crystal  symmetry  functional  remark  result  lab value
face-centered cubic elemental tantalum  -  GGA-PBE  -  volume 18.8 Å³ per atom  Ta (P-421m): volume = 18.44 Å³/atom (295 K, diffraction)
Hg4 Se1 Te3  P-43m  Stillinger-Weber (force field)  without LO-TO splitting  highest zone-center phonon 198 cm⁻¹  -